DFT results

Within PBE, SrFeNO2 in P4/mmm (under biaxial strain of +1% in the (001) plane) is found to have a volume per atom of 11.7 Å³/atom.

Within PBEsol, cubic Rb3Bi is found to have a volume per atom of 44.2 Å³/atom.

Within MACE-MPA-0 (machine-learned potential), strontium titanium niobium oxide (Sr2TiNbO6) in P4/mmm (under biaxial strain of -0.8% in the (110) plane) is found to have a volume per atom of 12.9 Å³/atom.

NaFeBO3 in C2/c was studied in PBE+U, where its volume per atom equals 10.9 Å³/atom.

When HfN (Fm-3m) is measured, the volume is 11.53 Å³/atom (diffraction). rock-salt hafnium(III) nitride in Fm-3m was studied in RPBE, where its volume per atom equals 12.0 Å³/atom.

Al4P3Sb in Cm was studied in CHGNet 0.3.0 (machine-learned potential), where its volume per atom equals 22.5 Å³/atom.

scandium indium nitride (Sc5In2N7) in C2/m (ordered, space group C2/m, 48% unlike pairs) was studied in PET-OMat-S (machine-learned potential), where its volume per atom equals 12.0 Å³/atom.

tantalum vanadium sulfide (TaVS5) in Cmcm (at 6 GPa) was studied in PET-MAD-S 1.6 (machine-learned potential), where its volume per atom equals 22.1 Å³/atom.

Within PBEsol, In3GaP4 in P-43m (-1% biaxial strain in the (001) plane) is found to have a volume per atom of 23.7 Å³/atom.

Cd5S4Se in R3m (at 4 GPa) was studied in PBE, where its volume per atom equals 25.1 Å³/atom.

Within MACE-MPA-0+D3(BJ) (machine-learned potential), Co2GeSi in P21 is found to have a volume per atom of 11.2 Å³/atom.

Within PBEsol, the Co-Cu compound CoCu3 in Pmmm (under biaxial strain of +2% in the (001) plane) is found to have a volume per atom of 11.4 Å³/atom.